DFT results

Ga₂B₂AsP₃ (space group Pm), on the lattice of Al2B2AsP3
functional: HSE06
computed band gap: 0.89 eV

chalcostibite copper antimony disulfide (space group Pnma), -0.5% biaxial strain in the (001) plane
functional: PET-MAD-S 1.6 (machine-learned potential)
volume per atom: 20.8 Å³/atom
experiment: unstrained CuSbS2 (Pnma): volume = 20.70 Å³/atom (diffraction)

TaW₃V₄Ge₄ (space group I4mm)
functional: GGA-PBEsol
remark: doubtful: the cell and its end members may not have kept one structure
mixing energy relative to TaVGe and WVGe in the P4/nmm structure: 0.565 meV/atom

HfTa₂NbC₄ (space group Pmmm)
functional: PET-OMAD-S (machine-learned potential)
formation enthalpy: -0.78 eV/atom

Sn₂C (space group I-4m2)
functional: GGA-PBEsol
volume per atom: 21.5 Å³/atom

TaVGe (space group Imma)
functional: GGA-PBEsol
remark: without LO-TO splitting
maximum zone-center phonon frequency (no LO-TO splitting): 420 1/cm

CaMn₂P₂ (space group I4/mmm)
functional: HSE06
magnetic moment per atom: 0.72 μ_B/atom

Ti₂TaSn (space group P4/mmm)
functional: PET-OMat-S (machine-learned potential)
volume per atom: 18.3 Å³/atom